Computed values

formula & symmetry & system & method & remark & result & measured \\
\hline
CO$_2$ & Cc, #9 & - & DFT-HSE06 & - & calculated E$_g$^dir 9.756 eV & - \\
C$_4$H$_{12}$F$_4$O$_2$Se$_2$Sn$_2$ & P$\bar{1}$, #2 & at 0.5 GPa & HSE06+D3(BJ) & - & calculated E$_g$^dir 4.970 eV; hole effective mass (harmonic mean over directions) 2.042 m₀ & - \\
CdPb$_4$Se$_5$ & I4/mmm, #139 & (110) in-plane biaxial strain of +2% & DD-PBE0 & - & calculated E$_g$^dir 0.961 eV & - \\
Hf$_2$Sn$_3$S$_4$Se$_6$ & P3m1, #156 & - & HSE12s & - & calculated E$_g$^dir 1.737 eV & - \\
Sc$_2$O$_3$ & C2/m, #12 & applied [001]–[010] shear of +3.6% & DFT-PBEsol & - & calculated E$_g$^dir 3.891 eV & unstrained Sc2O3 (Ia-3): optical gap 5.65 eV (polycrystal, Tauc analysis of the UV absorption edge) \\
Na$_3$Ba$_2$SrAsSb$_2$ & Amm2, #38 & - & PBEsol+D3(BJ) & - & calculated E$_g$^dir 0.749 eV & - \\
In$_3$Al$_4$P$_4$As$_3$ & R3m, #160 & at 4.5 GPa & DFT-PBEsol & - & calculated E$_g$^dir 0.924 eV & - \\
LiIrGe$_2$O$_6$ & R3, #146 & - & vdW-DF3-opt1 & doubtful: the gap is so narrow that the bands may be crossed or inverted & calculated E$_g$^dir 0.196 eV & - \\
MgSiO$_3$ & P2$_1$/c, #14 & - & DD-PBE0 & - & calculated E$_g$^dir 8.542 eV & MgSiO3 (enstatite, Pbca): band gap 8.8 eV (300 K, normal-incidence specular reflectance) \\
InN & P4$_2$/mnm, #136 & - & DFT-HSE06 & - & calculated E$_g$^dir 0.836 eV & InN (P63mc): band gap 0.7 eV (photoluminescence) \\
H$_4$CdO$_2$F$_2$ & C2/m, #12 & in the unit cell of H$_4$NiO$_2$F$_2$ & DFT-HSE06 & - & calculated E$_g$^dir 5.872 eV & - \\
La4Ti3O12 & R-3 & - & GW (G0W0 from HSE06) & - & calculated E$_g$^dir 4.979 eV & band gap 3.95 eV (powder, diffuse reflectance onset) \\
ε-FeSi & P213 & at 12 GPa & PBE0 & - & calculated E$_g$^dir 1.954 eV & FeSi (cubic FeSi (B20), P213) at ambient pressure: smallest direct gap 0.07 eV (single crystal, 7 K, spectroscopic ellipsometry) \\
C$_2$H$_{10}$N$_2$Se$_5$ & P2$_1$2$_1$2, #18 & - & r2SCAN+D3(BJ) & - & calculated E$_g$^dir 0.990 eV & - \\
CuAl$_3$In$_2$Se$_8$ & P$\bar{4}$, #81 & - & DFT-HSE06 & - & calculated E$_g$^dir 1.826 eV; median photon energy hν for optical transitions 6.363 eV & - \\
FeO4 & I-42m & on the lattice of RuO4 & sX-LDA & - & calculated E$_g$^dir 1.817 eV & - \\
RbUO$_3$Cl & P2$_1$/m, #11 & uniaxial [100] strain of +3%, laterally clamped & PBEsol+SOC & - & calculated E$_g$^dir 1.365 eV & - \\
ordered Zr$_{0.5}$Ti$_{0.5}$Se$_2$ & C2, #5 & - & HSE12s+SOC & - & calculated E$_g$^dir 0.417 eV & - \\
GaAlS$_3$ & Cmc2$_1$, #36 & (010) in-plane biaxial strain of -2.25% & HSE06+D3 & - & calculated E$_g$^dir 3.932 eV; E(ε) − E(0) 12.55 meV/atom; average in-plane stress (tensile positive) -4.577 GPa & - \\
C10H4Cl2N2S & P-1 & - & evGW0@PBEsol & - & calculated E$_g$^dir 3.554 eV & - \\
Hg$_3$Ga$_2$O$_6$ & R$\bar{3}$c, #167 & - & DFT-HSE06 & - & calculated E$_g$^dir 3.286 eV & - \\
BaCaAg$_2$Te$_2$F$_2$ & P4mm, #99 & in the unit cell of BaSrAg$_2$Te$_2$F$_2$ & DFT-PBEsol & - & calculated E$_g$^dir 1.183 eV & - \\
ordered Si$_{0.5}$Ge$_{0.5}$ & P$\bar{6}$m2, #187 & biaxially strained by +1.5% in the (10$\bar{1}$0) plane, cell otherwise fixed & GFN1-xTB (tight binding) & doubtful: the gap is so narrow that the bands may be crossed or inverted & calculated E$_g$^dir 1.017 eV & - \\
MoO$_3$ & Cmcm, #63 & - & M06 & - & calculated E$_g$^dir 2.854 eV & MoO3 (orthorhombic alpha-MoO3, Pnma): smallest direct gap 3.2 eV (nanostructure, diffuse reflectance spectroscopy) \\